Computed values

Calculations on Al3InN4 in Pm-3m (under 9 GPa) with DFT (LDA) yield a calculated electronic band gap of 2.1 eV.

Calculations on TiPtSi in F-43m (in the unit cell of TiNiSi) with hybrid DFT (HSE06) yield a calculated electronic band gap of 1.8 eV.

Calculations on Ga2InN3 in P-3m1 with SCAN yield a calculated electronic band gap of 0.6 eV.

Calculations on W2TeO9 in Cmmm with HSE06@PBE yield a calculated electronic band gap of 2.3 eV.

With optB88-vdW, we obtain for MgZnW2O8 in P2 a calculated electronic band gap of 3.0 eV.

With DFT (LDA), we obtain for TaVP2 in Pmm2 a calculated electronic band gap of 0.0 eV.

Calculations on K3NaCrCl6 in R-3m with DFT (r2SCAN) yield a calculated electronic band gap of 0.0 eV.

With HSE06@PBE, we obtain for SnGe5N8 in R-3m a calculated electronic band gap of 2.2 eV.

Calculations on NaLaTa2O7 in P4/mmm with HSE06@PBE yield a calculated electronic band gap of 4.1 eV.

With PBE0+D3(BJ), we obtain for MgZn3O4 in P3m1 a calculated electronic band gap of 3.5 eV. In experiments on Mg0.25Zn0.75O (alloy, wurtzite, P63mc), the band gap is 3.8 eV (film, 300 K, optical absorption).

With HSE06@PBE, we obtain for MgZnHfSnO6 in R3 a calculated electronic band gap of 5.0 eV.

Calculations on alpha-quartz SiO2 in P3221 (-0.5% isotropic strain within the (0001) plane) with HSE06@PBE yield a calculated electronic band gap of 7.7 eV. In experiments on unstrained SiO2 (hexagonal, P3121), the band gap is 8.9 eV (direct).

Calculations on MgSnO3 in C2/m with DFT (PBE) yield a calculated electronic band gap of 1.9 eV. As measured, MgSnO3 (phase not stated) has an optical gap of 3.38 eV (film, direct allowed, spray-deposited from 1:1 Mg:Sn solution, annealed at 500 C, Tauc plot).

Calculations on MgSnSiO5 in Amm2 (+2.4% axial strain along [001] at fixed cross-section) with hybrid DFT (HSE06) yield a calculated electronic band gap of 3.9 eV.

With DFT (r2SCAN), we obtain for MgZnSn2O6 in R3 a calculated electronic band gap of 2.6 eV.

Calculations on cubic BaTiO3 in Pm-3m (+1.5% isotropic strain within the (110) plane) with rSCAN yield a calculated electronic band gap of 2.0 eV. As measured, unstrained BaTiO3 (Pm-3m) has a band gap of 3.41 eV (thermal gap from high-temperature equilibrium conductivity (above 600 C), conductivity minimum vs PO2).

With GW (G0W0 from PBEsol), we obtain for anatase-type ZrO2 in I41/amd (on the lattice of SnO2) a calculated electronic band gap of 5.6 eV. Experimentally, unstrained ZrO2 (phase not stated) has a band gap of 5.8 eV.

Calculations on Ta2AlCN2 in Pm with WC yield a calculated electronic band gap of 0.0 eV.

With hybrid DFT (HSE06), we obtain for Zn2STe in R3m a calculated electronic band gap of 1.2 eV. In experiments on ZnS0.5Te0.5 (alloy), the band gap is 2.36 eV.

With DFT (PBE), we obtain for BaCaAu2Si2 in Pmm2 (-4.5% uniaxial strain along [001], other dimensions held) a calculated electronic band gap of 0.0 eV.

Calculations on In2AuSb in F-43m (in the unit cell of Li2AuSb) with DFT (LDA) yield a calculated electronic band gap of 0.0 eV.

With DFT (PBEsol), we obtain for 19H-SiC (+1.5% [0001] uniaxial strain) a calculated electronic band gap of 1.8 eV. When unstrained SiC (4H) is measured, the band gap is 3.2 eV (approximate value).

With PBE+D3(BJ), we obtain for NaMgHBr2 in P2/m (in the unit cell of NaMgHCl2) a calculated electronic band gap of 3.8 eV.

Calculations on β-SnSe in Cmcm with SCAN (remark: doubtful) yield a calculated electronic band gap of 0.5 eV. In the lab, SnSe (orthorhombic (GeS-type, Pnma)) shows a band gap of 0.99 eV (single crystal, 20 K, x-polarised optical absorption).